DFT results

Experimentally, SnTe (Fm-3m) has a band gap of 0.2 eV. Experimentally, SnTe (NaCl type, Fm-3m) has a band gap of 0.3 eV. We ran HSE06 hybrid DFT on tin telluride (SnTe) [Pnma] and found that its calculated least direct gap is 0.73 eV and its calculated band gap with spin-orbit coupling is 0.17 eV. We ran HSE06 hybrid DFT on praseodymium gold telluride (PrAuTe<sub>2</sub>) [Pbcm] (remark: 4f levels left out) and found that its calculated band gap is 1.1 eV. Experiment gives Mn3Ge (hexagonal, P63/mmc) a bulk modulus of 66 GPa (resonant ultrasound spectroscopy). When tetragonal Mn3Ge [I4/mmm] is calculated with r2SCAN meta-GGA, the bulk modulus is 122 GPa. In the lab, SiSe2 (Ibam) shows a density of 3.65 g/cm³. When orthorhombic SiSe<sub>2</sub> is calculated with r2SCAN+D4, the density is 3.62 g/cm³ and the energy above competing phases is 12 meV/atom. In the lab, Nd(OH)2Cl (P21/m) shows a volume of 12.51 Å³/atom (141 K, diffraction). We ran r2SCAN meta-GGA on Nd(OH)<sub>2</sub>Cl [P2<sub>1</sub>/m] and found that its volume is 13 Å³/atom. We ran DFT (PBEsol) on Sc5SeS4 [R-3m] and found that its shear modulus is 54 GPa and its Young's modulus is 138 GPa. We ran r2SCAN meta-GGA on CaZnF4 [I41/a] and found that its energy of formation is -3.4 eV/atom. When the (01-15) surface of Zr-Nb-Re compound Zr<sub>2</sub>Nb<sub>3</sub>Re [R-3m] is calculated with r2SCAN meta-GGA, the work function is 3.7 eV. Measurements on GeO2 (P3121) find a volume of 13.53 Å³/atom (diffraction). We ran r2SCAN meta-GGA on hexagonal GeO<sub>2</sub> and found that its volume is 14 Å³/atom. We ran r2SCAN meta-GGA on NaLuS2 [R-3m] and found that its elongation of the equilibrium shape is 1, its flatness of the equilibrium shape is 1.11, its share of the equilibrium shape on its main form of face is 84.5 %, its mean surface energy of the equilibrium shape is 0.54 J/m² and its sphericity of the equilibrium shape is 0.84. We ran the study of a defect in DD-RSH-CAM (with r2SCAN+rVV10's lattice and size correction) on Mg<sub>i</sub> in InSeS [P2<sub>1</sub>/c] and found that its defect's donor level by DD-RSH-CAM, below the conduction-band bottom is 1.46 eV and its defect's deepest level by DD-RSH-CAM, from the nearer band edge is 1.02 eV. When B<sub>i</sub> in GeAsTe<sub>2</sub> [P4/mmm] is calculated with r2SCAN+rVV10, the binding energy of one added B atom is -0.98 eV, the volume that one added B atom takes up is 61.6 Å³ and the change of the cell's net moment with one B atom added is 0.00 μB. When the (210) surface of La3InTe6 [Pnnm] is calculated with r2SCAN meta-GGA (remark: perhaps lowered by a distortion), the surface energy is 0.6 J/m2. We ran r2SCAN meta-GGA on PdSbO<sub>4</sub> [P2<sub>1</sub>/c] and found that its shear modulus is 60 GPa and its Young's modulus is 162 GPa. When the La-Mg-Ag compound LaMg<sub>2</sub>Ag<sub>4</sub> [I4/mmm] is calculated with r2SCAN meta-GGA, the shear modulus is 26 GPa and the Young's modulus is 69 GPa. We ran r2SCAN meta-GGA on AgCdAsO<sub>4</sub> [Pnma] and found that its shear modulus is 23 GPa and its Young's modulus is 65 GPa.